First-principles data

crystal  symmetry  method  formation energy [eV atom⁻¹]  experiment
Ru₃Ge  P6₃/mmc, #194  r2SCAN meta-GGA  0.13  -
Cu₂ZrO₄  I4₁/a, #88  r2SCAN meta-GGA  -2.00  -
SrZnNiO3  Pmmn  r2SCAN+U  -1.95  -
SmAuAl3  I4mm  r2SCAN meta-GGA  -0.69  -
LaAu₂InO₄  P1̄, #2  r2SCAN meta-GGA  -1.75  -
Zr₄NiSi₄  C2/m, #12  r2SCAN meta-GGA  -0.97  -
Mo₂SiO₅  I4₁/amd, #141  HSE06 hybrid DFT  -2.13  -
Na₂Cd₂OTe₂  P6₃/mmc, #194  r2SCAN meta-GGA  -0.97  -
Nb₄VTe₄  Cm, #8  r2SCAN meta-GGA  -0.46  -
HoOCl  Pmmn  r2SCAN+rVV10  -3.47  HoOCl (P4/nmm): formation enthalpy = -996.3 kJ/mol (powder, average of published experimental values)
Ta₇B₂  Pmc2₁, #26  r2SCAN meta-GGA  -0.38  -
ZnScN  Pmma  r2SCAN meta-GGA  -1.43  -
Mg₃Al₃N₅  R3̄m, #166  HSE06 hybrid DFT  -1.07  -
LaNdAcMnPO₃Te  P4/nmm, #129  HSE06 hybrid DFT  -2.67  -
LiPb5MnTa6S13  R3m  r2SCAN meta-GGA  -1.07  -
La₃Co₂C₃  Pm, #6  r2SCAN meta-GGA  -0.12  -